| Formula | Space group | Case | measured | Functional | Remark | Result |
|---|---|---|---|---|---|---|
| Be2 Cd2 S3 Se1 | Pm | - | - | OFR2 | - | formation energy -0.84 eV per atom |
| In1 Pd3 | Pm-3m | -1.5% equibiaxial strain in (111) | - | r²SCAN | without LO-TO splitting | ω_max(Γ) 209 cm-1 |
| fcc Au | - | +2% [110] uniaxial strain | - | EAM (force field) | - | strain-induced change in total energy 1.698 meV atom⁻¹; uniaxial stress (+ tensile, − compressive) 1.429 GPa |
| Pt1 Sn1 Zr1 | F-43m | - | - | GGA-PBEsol | - | frequency of the lowest Γ-point optical mode (negative values denote imaginary frequencies) 168.4 cm-1 |
| wolframite InTaO4 | P2/c | - | highest zone-centre phonon = 829 cm⁻¹ (powder, Raman scattering) | HSE | without LO-TO splitting | ω_max(Γ) 832 cm-1 |
| Al1 H1 Na1 P1 | P6_3mc | at a pressure of 5 GPa | - | r2SCAN+D3(BJ) | - | ε∞ (isotropic average) 5.455; mean long-wavelength refractive index 2.336; refractive index difference ne − no -0.345 |
| In2 N4 Sc1 Y1 | I-4m2 | - | - | MS0 | - | effective mass of electrons 0.19 m0 |
| Hf1 S6 Zr2 | P-31m | - | - | HSE06+D3(BJ) | - | calculated smallest valence-to-conduction band gap at the same k-point 2.288 eV |